{"compound": "SiSrY", "space_group": "P4/nmm", "method": "DFT-PBEsol", "resistivity times mean free path, ρλ (in the basal plane) [10⁻¹⁶ Ω m²]": 19.36, "resistivity times mean free path, ρλ (along c) [10⁻¹⁶ Ω m²]": 23.60, "Poisson's ratio (Hill average)": 0.307, "longitudinal speed of sound in a polycrystal [km/s]": 4.132, "transverse speed of sound in a polycrystal [km/s]": 2.180, "elastic Debye temperature [K]": 235.1}
{"compound": "NaSTl", "space_group": "P4/nmm", "method": "DFT-HSE06", "calculated smallest direct gap [eV]": 1.926}
{"compound": "Li2ZrGeN2O2", "space_group": "Pmm2", "method": "RPA@r2SCAN", "formation energy [eV/atom]": -1.56}
{"compound": "AlLiSe2", "space_group": "R-3m", "method": "PET-OMat-S (machine-learned potential)", "lowest optical phonon at the zone centre (negative if imaginary) [cm⁻¹]": 97.11, "mean lattice thermal conductivity at 300 K [W/(m K)]": 2.345, "lattice thermal conductivity across the c axis at 300 K [W/(m K)]": 2.931, "lattice thermal conductivity along the c axis at 300 K [W/(m K)]": 1.172, "mean lattice thermal conductivity at 300 K with a single isotope of each element [W/(m K)]": 2.371}
{"compound": "chalcopyrite BeGeN2", "method": "DFT-PBEsol", "hole mass (harmonic mean over directions) [m_e]": 0.544, "shear modulus (Hill average) [GPa]": 145.3, "Young's modulus (Hill average) [GPa]": 351.8, "elastic constant C11 [GPa]": 319.2, "elastic constant C12 [GPa]": 140.6}
{"compound": "Hf4S9TeZr", "space_group": "P3m1", "method": "HSE06+D3(BJ)", "elastic constant C33 [GPa]": 55.73, "elastic constant C44 [GPa]": 15.63, "Poisson's ratio (Hill average)": 0.214}
{"compound": "Ag2InZr", "space_group": "P2/m", "method": "DFT (LDA)", "density of states within about 0.2 eV of the Fermi level [states/eV per atom]": 0.469, "mean Fermi velocity [10⁵ m/s]": 5.306}
{"compound": "half-Heusler HfPdSn", "method": "PBEsol+SOC", "calculated smallest direct gap [eV]": 1.016}
{"compound": "AsBiCa2K2", "space_group": "P4mm", "method": "DFT-PBEsol", "highest zone-centre vibration of the computed cell [cm⁻¹]": 235.7, "energy of mixing from KCaAs and KCaBi in the P4/nmm structure [meV/atom]": 12.69}
{"compound": "Ag4Au2NbS8Ta", "space_group": "P-4m2", "method": "DFT-HSE06", "volume [Å³/atom]": 28.1}
{"compound": "Ba2Br2O2Zn", "space_group": "C2/m", "method": "MACE-MPA-0 (machine-learned potential)", "bulk modulus [GPa]": 31}
{"compound": "AsBePSn", "space_group": "I212121", "method": "DFT-HSE06", "calculated smallest direct gap [eV]": 1.574}
{"compound": "CCrFe2Sn", "space_group": "P4/mmm", "system": "+3% uniaxial strain along [001], other dimensions held", "method": "DFT-PBEsol", "magnetic moment [μB/atom]": 0.62}
{"compound": "Ge2Pt2Rh", "space_group": "P-3m1", "method": "vdW-DF3-opt1", "formation energy [eV/atom]": -0.28}
{"compound": "Al3CoTa2", "space_group": "R-3m", "system": "at 5 GPa", "method": "DFT-r2SCAN", "resistivity at 300 K [μΩ cm]": 36.0}
{"compound": "CaN4Si2Zn", "space_group": "I-4", "method": "DFT-r2SCAN", "hole mass (harmonic mean over directions) [m_e]": 2.885}
{"compound": "NbS2", "space_group": "R-3m", "system": "at 1 GPa", "method": "PBEsol+DMFT", "largest lasting moment of a d shell in the paramagnet [μB]": 0.145, "largest instantaneous moment of a d shell [μB]": 1.675, "mass enhancement of the quasiparticles": 1.115}
{"compound": "C3Nb3Ta", "space_group": "R3m", "method": "DFT-PBEsol", "shear modulus (Hill average) [GPa]": 143.4, "Young's modulus (Hill average) [GPa]": 367.1, "elastic constant C11 [GPa]": 508.2, "elastic constant C12 [GPa]": 160.3, "elastic constant C13 [GPa]": 164.1, "elastic constant C33 [GPa]": 505.1}
{"compound": "CSi7", "space_group": "Amm2", "system": "-3% biaxial strain in the (010) plane", "method": "Tersoff (force field)", "volume [Å³/atom]": 16.5}
{"compound": "STi2", "space_group": "P63/mmc", "method": "DFT-PBEsol", "volume [Å³/atom]": 15.5, "measured": "STi2 (Pnnm): volume 14.72 Å³/atom (diffraction)"}
{"compound": "InN", "space_group": "F-43m", "method": "SCAN+rVV10", "calculated band gap [eV]": 0.00, "measured": "band gap 0.61 eV (zincblende, direct)"}
{"compound": "Ac2Te6Tl3Y", "space_group": "C2/m", "system": "-1% biaxial strain in the (010) plane", "method": "DFT-r2SCAN", "volume [Å³/atom]": 38.3}
{"compound": "HfMo2VC4", "space_group": "I4/mmm", "method": "TM", "density of states within about 0.2 eV of the Fermi level [states/eV per atom]": 0.530}
{"compound": "InGaPAs", "space_group": "Pmm2", "system": "-2.4% uniaxial strain along [001]", "method": "PBEsol on HSE06 bands+SOC", "electron mobility at 300 K (mean over directions) [cm²/(V s)]": 4094, "electron mobility at 300 K (along the stress) [cm²/(V s)]": 4318, "electron mobility at 300 K (across the stress, on average) [cm²/(V s)]": 3982, "hole mobility at 300 K (mean over directions) [cm²/(V s)]": 357.1, "hole mobility at 300 K (along the stress) [cm²/(V s)]": 268.9, "hole mobility at 300 K (across the stress, on average) [cm²/(V s)]": 401.2}
{"compound": "HfMgPtZn", "space_group": "F-43m", "system": "at 5 GPa", "method": "PBEsol+SOC", "density of states within about 0.2 eV of the Fermi level [states/eV per atom]": 0.423, "mean Fermi velocity [10⁵ m/s]": 3.898}
{"compound": "CrSe4Te2W2", "space_group": "P3m1", "system": "-1.2% uniaxial strain along [0001]", "method": "HSEsol", "remark": "not the ground state; doubtful", "calculated band gap [eV]": 1.18}
{"compound": "O4ScY7", "space_group": "C2", "method": "DFT-r2SCAN", "density [g/cm³]": 5.163, "mean distance to the nearest neighbour [Å]": 2.323, "lattice constant a [Å]": 6.662, "lattice constant b [Å]": 10.62, "lattice constant c [Å]": 6.656, "β of the conventional cell [°]": 92.02}
{"compound": "PbTe4Zn3", "space_group": "P-43m", "method": "TPSSh", "volume [Å³/atom]": 33.1}
{"compound": "AgS4ScTi", "space_group": "Imma", "method": "HSEsol", "calculated smallest direct gap [eV]": 0.583}
{"compound": "Ba2PbSe4Sr", "space_group": "P2/m", "system": "+0.75% biaxial strain in the (001) plane", "method": "B3PW91", "calculated band gap [eV]": 3.30}
{"compound": "Sn2AsSe", "space_group": "R-3m", "system": "on the lattice of Sn2AsTe", "method": "DFT-r2SCAN", "density of states within about 0.2 eV of the Fermi level [states/eV per atom]": 0.577}
{"compound": "CsYSTe", "space_group": "R3m", "method": "DFT-r2SCAN", "static dielectric constant": 12.2}